AgPd2Te6 (R-3) / r2SCAN+rVV10 / enthalpy of formation -0.23 eV/atom
CdIn31P31Te (R3m) / r2SCAN+rVV10 / enthalpy of formation -0.34 eV/atom
Zr2CO (P63mc) / r²SCAN / enthalpy of formation -1.97 eV/atom
cubic SrTiO3 / r2SCAN+rVV10 / enthalpy of formation -3.53 eV/atom; vs experiment: formation enthalpy -1653 kJ/mol (perovskite, galvanic cell measurements)
NbFeSb (F-43m) / r²SCAN / enthalpy of formation -0.26 eV/atom
AgFeS2 (I-42d) / r²SCAN / enthalpy of formation -0.44 eV/atom
Na2MoO4 (Fd-3m) / r2SCAN+rVV10 / enthalpy of formation -2.26 eV/atom; vs experiment: formation enthalpy -1468 kJ/mol (298.15 K, solution calorimetry)
La4Cu3Si3Br (P-6m2) / r²SCAN / enthalpy of formation -0.88 eV/atom